As1 Bi2 Cl3 Cs4 (Cm) was studied in MACE-MPA-0 (machine-learned potential), where its mean atomic volume equals 49.1 Å³ per atom.
Within r2SCAN, the tungsten niobium carbide W2NbC3 (Cm) is found to have a mean atomic volume of 10.8 Å³ per atom.
Within PBEsol, the Mn-Fe compound MnFe2 (P-3m1) is found to have a mean atomic volume of 10.7 Å³ per atom.
Within r2SCAN+D4, the aluminum gallium zinc oxide AlGaZnO4 (Imma) is found to have a mean atomic volume of 9.8 Å³ per atom.
Within MACE-MPA-0 (machine-learned potential), W3MoO12 (P4/mmm) is found to have a mean atomic volume of 14.4 Å³ per atom.
In2 Se1 Te1 (Cm) was studied in MACE-MPA-0+D3(BJ) (machine-learned potential), where its mean atomic volume equals 32.7 Å³ per atom.
Within GFN1-xTB (tight binding), zinc-blende SiGe is found to have a mean atomic volume of 23.1 Å³ per atom.
ZnCd4Se5 (Cm) was studied in PET-OMAD-S (machine-learned potential), where its mean atomic volume equals 27.0 Å³ per atom.
the tantalum niobium germanide Ta2NbGe6 (C222) was studied in PET-MAD-S 1.6 (machine-learned potential), where its mean atomic volume equals 16.0 Å³ per atom.
Within LDA, Ge2 S3 Sc2 Se2 (P3m1) is found to have a mean atomic volume of 20.4 Å³ per atom.
Within PET-OMat-S (machine-learned potential), the Sr-Mg compound SrMg3 (P6_3/mmc) is found to have a mean atomic volume of 29.7 Å³ per atom.
the La-Au-Zn compound La2AuZn (P4/mmm) was studied in PBE, where its mean atomic volume equals 26.9 Å³ per atom.
Within SevenNet-l3i5 (machine-learned potential), the titanium zirconium oxide Ti3ZrO8 (P-42m) is found to have a mean atomic volume of 10.5 Å³ per atom.
PtPd2 (I4/mmm) was studied in PET-OMat-S (machine-learned potential), where its mean atomic volume equals 15.4 Å³ per atom.
Li2O (Fm-3m) was studied in rigid-ion Morse (force field), where its mean atomic volume equals 8.2 Å³ per atom. In experiments on it, the volume is 8.18 Å³/atom (diffraction).
ScAlO3 (R3c) was studied in PBEsol, where its mean atomic volume equals 9.8 Å³ per atom. In experiments on ScAlO3 (Pnma), the volume is 9.30 Å³/atom (293 K, diffraction).
Within r2SCAN, the Sr-Ca compound SrCa (Pmma) is found to have a mean atomic volume of 49.8 Å³ per atom.
Within rigid-ion Morse (force field), Li4 O10 Si2 Ti1 Zr1 (P4mm) (remark: doubtful: it relaxed to a cell whose proportions differ from the given one's by over 8%) is found to have a mean atomic volume of 10.3 Å³ per atom.
Ge1 Pd6 Si2 (P-6) was studied in PBEsol, where its mean atomic volume equals 14.2 Å³ per atom.
Within PET-OMat-S (machine-learned potential), Ge1 N2 Sn1 (Ima2) is found to have a mean atomic volume of 14.4 Å³ per atom.
lithium metathioborate (I-42d) was studied in PET-OMAD-S (machine-learned potential), where its mean atomic volume equals 14.5 Å³ per atom.
hafnium titanate (Pmmm) was studied in PBEsol, where its mean atomic volume equals 11.4 Å³ per atom.
Within r2SCAN, the Be-Zr compound Be5Zr (P6/mmm) is found to have a mean atomic volume of 10.4 Å³ per atom.
Within PBE, C2 Ge1 Si2 Sn1 (P3m1) is found to have a mean atomic volume of 15.8 Å³ per atom.
the sodium lithium hydride NaLiH2 (P4/mmm) was studied in PBEsol, where its mean atomic volume equals 11.1 Å³ per atom.
Within SevenNet-0+D3(BJ) (machine-learned potential), the scandium zirconium titanium oxide Sc4Zr2TiO12 (R-3) is found to have a mean atomic volume of 11.6 Å³ per atom.
Within PBE, lutetium oxide chloride (P4/nmm) is found to have a mean atomic volume of 19.3 Å³ per atom.
Within MEAM (force field), Pt2Mo-type VNi2 (Immm) (remark: doubtful: it relaxed to a cell whose proportions differ from the given one's by over 8%) is found to have a mean atomic volume of 12.1 Å³ per atom. When it is measured, the volume is 11.57 Å³/atom (diffraction).
Within PET-OMat-S (machine-learned potential), the tantalum titanium silicide TaTiSi2 (Pmc2_1) is found to have a mean atomic volume of 15.1 Å³ per atom.
Al1 As1 In1 P1 (Cm) was studied in PBEsol, where its mean atomic volume equals 24.1 Å³ per atom.
Al1 As1 Ga3 P2 Sb1 (Pmm2) was studied in PBEsol, where its mean atomic volume equals 22.7 Å³ per atom.
the indium gallium sulfide InGaS3 (R3c) was studied in PBEsol, where its mean atomic volume equals 19.8 Å³ per atom.